DFT-r2SCAN gives In4PAs3 (space group #215) (remark: without LO-TO splitting) a top optical phonon of 297 cm-1.

DFT-r2SCAN gives hcp Li (space group #194) (remark: without LO-TO splitting) a top optical phonon of 324 cm-1.

PET-OMat-S (machine-learned potential) gives orthorhombic W2C (+1.6% uniaxial strain along [001]) (remark: without LO-TO splitting) a top optical phonon of 700 cm-1.

DFT-PBE gives Li3SI (space group R3) (remark: without LO-TO splitting) a top optical phonon of 462 cm-1.

When InSb (zinc blende, F-43m) is measured, the highest zone-centre phonon is 180 cm⁻¹ (Raman spectroscopy). SevenNet-l3i5 (machine-learned potential) predicts that NaCl-type InSb (remark: without LO-TO splitting) has a top optical phonon of 39 cm-1.

SevenNet-l3i5 (machine-learned potential) gives AgPd2Sn (space group R3m) (remark: without LO-TO splitting) a top optical phonon of 165 cm-1.

MACE-MPA-0 (machine-learned potential) gives NbW (space group #221) (remark: without LO-TO splitting) a top optical phonon of 212 cm-1.

PBE+D3 predicts that a two-dimensional structure of BiSbTe3 (remark: without LO-TO splitting) has a top optical phonon of 167 cm-1.

SevenNet-l3i5 (machine-learned potential) predicts that SnZrPb2O6 (space group #8) (remark: without LO-TO splitting) has a top optical phonon of 658 cm-1.

DFT-PBE gives Co2MgO3 (space group #156) (remark: not the ground state; without LO-TO splitting) a top optical phonon of 530 cm-1.

GFN1-xTB (tight binding) gives SnSi9 (space group #160) (remark: without LO-TO splitting) a top optical phonon of 467 cm-1.

DFT-PBE predicts that SnHfSi2O8 (space group #119) (-1.2% biaxial strain in the (001) plane) (remark: without LO-TO splitting) has a top optical phonon of 986 cm-1.

MACE-MPA-0 (machine-learned potential) gives PdRuOs4 (space group Cmme) (remark: without LO-TO splitting) a top optical phonon of 185 cm-1.

MACE-MPA-0+D3(BJ) (machine-learned potential) gives ZrMgY2O6 (space group #14) (remark: without LO-TO splitting) a top optical phonon of 691 cm-1.

SevenNet-l3i5 (machine-learned potential) predicts that Li2CdGeO4 (space group C2/m) (remark: without LO-TO splitting) has a top optical phonon of 578 cm-1.

When unstrained Ge (4-layer polytype, P63/mmc) is measured, the highest zone-centre phonon is 299 cm⁻¹ (powder, Raman). GFN1-xTB (tight binding) gives hexagonal-diamond Ge (+2.4% biaxial strain in the (0001) plane) (remark: without LO-TO splitting) a top optical phonon of 217 cm-1.

DFT (LDA) predicts that In3PAs2 (space group #119) (+3% biaxial strain in the (001) plane) (remark: without LO-TO splitting) has a top optical phonon of 296 cm-1.

PET-OMAD-S (machine-learned potential) gives LiInO (space group #123) (+4.5% biaxial strain in the (110) plane) (remark: without LO-TO splitting) a top optical phonon of 453 cm-1.

Measurements on MgGeO3 (R-3) find a highest zone-centre phonon of 719 cm⁻¹ (powder, 293 K, Raman spectroscopy). PBE+D3(BJ) predicts that MgGeO3 (space group #99) (remark: without LO-TO splitting) has a top optical phonon of 754 cm-1.

PET-OMAD-S (machine-learned potential) predicts that Pd5Ag9 (space group #156) (remark: without LO-TO splitting) has a top optical phonon of 213 cm-1.

DFT-PBE gives NaLiClBr (space group #160) (+3% biaxial strain in the (0001) plane, other dimensions held) (remark: without LO-TO splitting) a top optical phonon of 268 cm-1.

Measurements on C (Fd-3m) find a highest zone-centre phonon of 1333 cm⁻¹ (diamond, single crystal, confocal micro-Raman). DFT (LDA) predicts that C (space group #227) (remark: without LO-TO splitting) has a top optical phonon of 1346 cm-1.

GFN1-xTB (tight binding) gives In2PAs (space group #115) (+2% biaxial strain in the (100) plane) (remark: without LO-TO splitting) a top optical phonon of 317 cm-1.

PET-OMat-S (machine-learned potential) predicts that PtCo3Fe4 (space group #65) (remark: without LO-TO splitting) has a top optical phonon of 274 cm-1.